DFT results

1. hexagonal Ge2 La1 Mn3 (No. 194): PBEsol near-Fermi-level density of states (DOS, window half-width ≈ 0.4 eV) 0.970 states/eV per atom, spin polarization near E_F 8.67 %, max. atomic spin moment m_s 1.998 μB
2. rhombohedral F18 Ge2 Sn1 Sr3 (No. 155): LAK (remark: doubtful: it includes the strain energy of another functional's geometry) ΔH_mix relative to SrSnF6 (P312) and SrGeF6 (P312) -11.74 meV per atom
3. hexagonal Ni2 Sb1 Sn1 (11-20) surface (No. 187), 9.8 Å film: r2SCAN workfunction 4.70 eV
4. monoclinic S1 Se1 Sn1 Sr1 (No. 8): PBEsol (remark: doubtful: the cell and its end members may not have kept one structure) ΔH_mix relative to SrSnS2 (Cm) and SrSnSe2 (Cm) 7.222 meV per atom
5. In3AlN2As2 (Pm), neutral As-on-Al antisite (4-fold site), 32-atom cell: PBEsol near-Fermi-level density of states (DOS, window half-width ≈ 0.4 eV) 0.107 states/eV per atom
6. ZrHfTa3Co (I4/mmm): PBEsol calculated band gap E_g 0.00 eV
7. orthorhombic Co1 Pd3 Si4 Zr2 (No. 21): PET-OMat-S (machine-learned potential) K_0 160 GPa
8. lithium niobate-type magnesium metatitanate (11-20) surface, 7.6 Å film: r2SCAN+D3(BJ) conduction band minimum below the vacuum level 3.81 eV
9. orthorhombic Pd1 Pt1 Si4 (No. 43): MACE-MPA-0 (machine-learned potential) V/N 16.2 A^3/atom
10. monoclinic Cl2 Co1 S2 (No. 12): HSE06 calculated band gap E_g 1.42 eV
11. rhombohedral I1 P1 Sr1 Zr1 (11-20) surface (No. 160), 8.1 Å film: PBEsol ionization potential (IP) 2.44 eV
12. monoclinic S3 Ti1 V1 (100) surface (No. 11), 11.4 Å film: r2SCAN (remark: doubtful) workfunction 5.05 eV
13. BaTiS3 (P4mm): SevenNet-l3i5 (machine-learned potential) V/N 22.7 A^3/atom; vs measured: BaTiS3 (P63/mmc): volume = 22.92 Å³/atom (diffraction)
14. HfPdNiAl (P63mc): PBEsol K_0 168 GPa
15. triclinic Al2 As3 In6 P5 (No. 1), neutral P-site vacancy (V_P) (site 3 of 5), 32-atom cell: r2SCAN+D4 calculated largest E_g near the Fermi energy 0.493 eV, calculated HOMO-LUMO gap 0.000 eV
16. rhombohedral K1 Pr1 S2 (No. 166): PBEsol net magnetic moment μ 0.50 μB/atom